Calculated properties

r2SCAN+U run on AgCoPdO4 (space group Imma), at 300 K finished: frequency ω at which the normalized cumulative κL reaches 50% = 68 cm-1, frequency ω at which the normalized cumulative κL reaches 90% = 307 cm-1
DFT (r2SCAN) run on InGeF7 (space group #4) (remark: signs depend on the cell's orientation) finished: piezoelectric modulus d34 = 0.1 pC/N, piezoelectric modulus d36 = 2.7 pC/N
DFT (r2SCAN) run on brannerite CdV2O6, for T = 300 K finished: κ_lat (a axis) = 3.0 W/(m·K), lattice thermal conductivity along [010] = 7.0 W/(m·K), κ_lat (c axis) = 3.3 W/(m·K)
DFT (r2SCAN) run on HfGe (space group #225) finished: transition temperature Tc calculated with μ* set to 0.10 = 0.00 K, transition temperature Tc calculated with μ* set to 0.16 = 0.00 K
DFT (r2SCAN) run on Sm3RuO7 (space group #38) finished: average on-site force constant of Sm = 209 N/m, average on-site force constant of Ru = 547 N/m, average on-site force constant of O = 181 N/m
DFT (r2SCAN) run on CaMg2Al2N4 (space group Cm) finished: mean vibrational wavenumber of the Ca sublattice = 197 cm-1, mean vibrational wavenumber of the Mg sublattice = 354 cm-1, mean vibrational wavenumber of the Al sublattice = 424 cm-1, mean vibrational wavenumber of the N sublattice = 526 cm-1
DFT (r2SCAN) run on Zn2SiO4-III (space group #62) finished: εs = 6.5 [experiment: Zn2SiO4 (R-3): static permittivity = 6.6 (polycrystal, millimetre-wave dielectric measurement)]
r2SCAN + spin-orbit coupling run on Cu2HgSiS4 (space group #121), p-type carriers (remark: The undoped crystal's own electrons and holes change the coefficient by 10 μV/K or more up to 10¹⁸ per cm³ at 600 K and up to 10¹⁹ at 900 K, and the second set's often at heavier doping and lower temperature too. Those values, of which some even have their sign reversed, hang on the gap, and on giving electrons and holes the same relaxation time. r2SCAN usually makes a gap too narrow. HSE06 gives these bands a gap of 1.56 eV) finished: 300 K Seebeck coefficient when doped to 1e+18 carriers per cubic centimeter = 626 uV/K, 300 K Seebeck coefficient when doped to 1e+19 carriers per cubic centimeter = 431 uV/K, 300 K Seebeck coefficient when doped to 1e+20 carriers per cubic centimeter = 253 uV/K, 300 K Seebeck coefficient when doped to 1e+21 carriers per cubic centimeter = 111 uV/K